Calculated properties

formula  symmetry  case  measured  theory  result
tetragonal rubidium scandium silicide RbScSi  P4/nmm, tetragonal  -  -  HSE  calculated band gap 1.31 eV
orthorhombic sodium zirconium nitride NaZr2N3  Immm, orthorhombic  -  -  r²SCAN  static dielectric constant 100.3
vacancy-ordered double perovskite dipotassium hexachloropalladate  Fm-3m, cubic  -  -  r²SCAN  density-of-states mass of the electrons 1.432 mₑ; electron mass in the lightest direction 0.722 mₑ; electron mass in the heaviest direction 0.722 mₑ; electrons' distance to the next band at their edge 0.95 eV; density-of-states mass of the holes 7.565 mₑ; hole mass in the lightest direction 1.907 mₑ
monoclinic rubidium thorium oxide Rb2ThO3  C2/m, monoclinic  -  -  HSE  volume 20.3 Å³/atom
rhombohedral NaLa2Si2Te2  R-3m, rhombohedral  -  -  r²SCAN  volume 28.5 Å³/atom
BiBr3  P21/c  -  volume 33.01 Å³/atom (diffraction)  HSE06+D3  volume 30.0 Å³/atom
trigonal barium silver sulfide BaAg2S2  P-3m1, trigonal  -  -  r²SCAN, averaged at 300 K  mean hole mass 0.79 mₑ
tetragonal Mn-Ag-Au compound Mn3AgAu  I4mm, tetragonal  -  -  r²SCAN  net magnetic moment 0.00 μB/atom
hexagonal Ca-Zn-Ga compound Ca2ZnGa3  P6/mmm, hexagonal  -  -  r²SCAN, for the best-conducting or the mean polarisation  energy of the lowest plasmon for the best-conducting or the mean polarisation 13.04 eV
monoclinic potassium copper tantalum sulfide KCu2TaS4  P2, monoclinic  gap: own, wavelength: 589, thickness: 500  -  r²SCAN+rVV10  birefringence at 589 nm 0.341
Fe2NiIr  I4/mmm  -  -  r²SCAN  density 12.22 g/cm³; energy above competing phases 57 meV/atom; cohesive energy 5.38 eV/atom; states at Fermi level 0.60 per eV per atom
cubic Zr-Mo-Tc compound ZrMoTc2  Fm-3m, cubic  wavelength: 633, thickness: 10  -  GGA-PBEsol  least plasma energy over polarisations 4.20 eV; reflectance at 633 nm 69 %; plasmonic quality −ε1/ε2 at 633 nm 0.10; lightness L* 85; redness a* 0.00; yellowness b* 2
trigonal MoAs2Te2  P3m1, trigonal  -  -  r²SCAN+D4  volume 26.1 Å³/atom
TlAgZrTe3  Cmc21  -  -  r²SCAN  density 7.16 g/cm³; energy above competing phases 32 meV/atom; cohesive energy 3.57 eV/atom
cubic rubidium lithium actinium fluoride RbLi2AcF6  Fm-3m, cubic  spin polarization neglected  -  r²SCAN  formation energy -3.63 eV/atom
KCdI3  R3c  -  -  vdW-DF3-opt2  volume 39.0 Å³/atom